Within G0W0@r2SCAN, xenotime YPO4 [I41/amd] is found to have a minimum direct G0W0 band gap (r2SCAN starting point) of 9.31 eV and a smallest vertical gap minus band gap by single-shot GW on r2SCAN orbitals of 0.05 eV. As measured, it has an optical gap of 8.55 eV (powder, 7 K, exciton peak in VUV luminescence excitation spectrum).
Ba₃O(CO₄) [C2/c] was studied in G0W0@r2SCAN, where its minimum direct G0W0 band gap (r2SCAN starting point) equals 5.84 eV and its smallest vertical gap minus band gap by single-shot GW on r2SCAN orbitals equals 0.00 eV.
K₂NaAlAs₂ [Ibam] was studied in G0W0@r2SCAN, where its minimum direct G0W0 band gap (r2SCAN starting point) equals 2.55 eV and its smallest vertical gap minus band gap by single-shot GW on r2SCAN orbitals equals 0.23 eV.
Within G0W0@r2SCAN, Ag₃NbSe₄ [P-43m] (start: r²SCAN) is found to have a minimum direct G0W0 band gap (r2SCAN starting point) of 2.85 eV and a smallest vertical gap minus band gap by single-shot GW on r2SCAN orbitals of 0.38 eV.
Within G0W0@r2SCAN, cristobalite-type BPO4 [I-4] is found to have a minimum direct G0W0 band gap (r2SCAN starting point) of 11.51 eV and a smallest vertical gap minus band gap by single-shot GW on r2SCAN orbitals of 0.26 eV.
Within G0W0@r2SCAN, NaBeP [P4/nmm] (start: r²SCAN) is found to have a minimum direct G0W0 band gap (r2SCAN starting point) of 2.79 eV and a smallest vertical gap minus band gap by single-shot GW on r2SCAN orbitals of 0.07 eV.
Within G0W0@r2SCAN, Sr2As2O3Se2 [C2/c] (start: r²SCAN) is found to have a minimum direct G0W0 band gap (r2SCAN starting point) of 3.94 eV and a smallest vertical gap minus band gap by single-shot GW on r2SCAN orbitals of 0.09 eV.
KNa₂LiBe₂F₈ [P-3m1] was studied in G0W0@r2SCAN, where its minimum direct G0W0 band gap (r2SCAN starting point) equals 12.67 eV and its smallest vertical gap minus band gap by single-shot GW on r2SCAN orbitals equals 0.02 eV.
Within G0W0@r2SCAN, ordered W₀.₅Mo₀.₅O₃ [Pc] is found to have a minimum direct G0W0 band gap (r2SCAN starting point) of 3.43 eV and a smallest vertical gap minus band gap by single-shot GW on r2SCAN orbitals of 0.00 eV.
Within G0W0@r2SCAN, Nb₂Br₇F₃ [C2] (start: r²SCAN) is found to have a minimum direct G0W0 band gap (r2SCAN starting point) of 3.77 eV and a smallest vertical gap minus band gap by single-shot GW on r2SCAN orbitals of 0.03 eV.
Within G0W0@r2SCAN, cesium hexafluorophosphate [R-3m] is found to have a minimum direct G0W0 band gap (r2SCAN starting point) of 13.05 eV and a smallest vertical gap minus band gap by single-shot GW on r2SCAN orbitals of 0.00 eV.
Within G0W0@r2SCAN, Ca₂Y₂BeN₄ [P4/nmm] (start: r²SCAN) is found to have a minimum direct G0W0 band gap (r2SCAN starting point) of 1.53 eV and a smallest vertical gap minus band gap by single-shot GW on r2SCAN orbitals of 0.00 eV.
Rb2Se3 [Cmc21] was studied in G0W0@r2SCAN, where its minimum direct G0W0 band gap (r2SCAN starting point) equals 2.25 eV and its smallest vertical gap minus band gap by single-shot GW on r2SCAN orbitals equals 0.07 eV.
TlICl4 [C2/c] (start: r²SCAN) was studied in G0W0@r2SCAN, where its minimum direct G0W0 band gap (r2SCAN starting point) equals 3.09 eV and its smallest vertical gap minus band gap by single-shot GW on r2SCAN orbitals equals 0.02 eV.
LiLuTeSe [P-3m1] (start: r²SCAN) was studied in G0W0@r2SCAN, where its minimum direct G0W0 band gap (r2SCAN starting point) equals 2.87 eV and its smallest vertical gap minus band gap by single-shot GW on r2SCAN orbitals equals 1.09 eV.
Within G0W0@r2SCAN, lithium orthotantalate [P2/c] (start: r²SCAN) is found to have a minimum direct G0W0 band gap (r2SCAN starting point) of 7.08 eV and a smallest vertical gap minus band gap by single-shot GW on r2SCAN orbitals of 0.08 eV. When Li3TaO4 (alloy, Fm-3m) is measured, the smallest direct gap is 4.95 eV (diffuse reflectance).
silicon pyrophosphate [P6₃/m] was studied in G0W0@r2SCAN, where its minimum direct G0W0 band gap (r2SCAN starting point) equals 10.10 eV and its smallest vertical gap minus band gap by single-shot GW on r2SCAN orbitals equals 0.00 eV.
AgCoP₂Se₆ [P-31c] (start: r²SCAN) was studied in G0W0@r2SCAN, where its minimum direct G0W0 band gap (r2SCAN starting point) equals 0.99 eV and its smallest vertical gap minus band gap by single-shot GW on r2SCAN orbitals equals 0.00 eV.
RbAuSe [Cmcm] (start: r²SCAN) was studied in G0W0@r2SCAN, where its minimum direct G0W0 band gap (r2SCAN starting point) equals 3.69 eV and its smallest vertical gap minus band gap by single-shot GW on r2SCAN orbitals equals 0.30 eV.
Within G0W0@r2SCAN, calcium magnesium nitride [P-3m1] (start: r²SCAN) is found to have a minimum direct G0W0 band gap (r2SCAN starting point) of 3.77 eV and a smallest vertical gap minus band gap by single-shot GW on r2SCAN orbitals of 0.00 eV. Measurements on it find a band gap of 3.2 eV (trigonal P-3m1, powder, 300 K, diffuse reflectance).
Ruddlesden-Popper Ba2PbO4 [I4/mmm] (start: r²SCAN) was studied in G0W0@r2SCAN, where its minimum direct G0W0 band gap (r2SCAN starting point) equals 3.25 eV and its smallest vertical gap minus band gap by single-shot GW on r2SCAN orbitals equals 0.62 eV.
Within G0W0@r2SCAN, zinc-blende CdS [F-43m] (start: r²SCAN) is found to have a minimum direct G0W0 band gap (r2SCAN starting point) of 2.40 eV and a smallest vertical gap minus band gap by single-shot GW on r2SCAN orbitals of 0.00 eV. Measurements on it find a band gap of 2.4 eV (sphalerite).
RbBr₂F [P4/mmm] was studied in G0W0@r2SCAN, where its minimum direct G0W0 band gap (r2SCAN starting point) equals 4.46 eV and its smallest vertical gap minus band gap by single-shot GW on r2SCAN orbitals equals 0.13 eV.
Within G0W0@r2SCAN, Rb₂MgSiS₄ [C2] (start: r²SCAN) is found to have a minimum direct G0W0 band gap (r2SCAN starting point) of 5.39 eV and a smallest vertical gap minus band gap by single-shot GW on r2SCAN orbitals of 0.00 eV.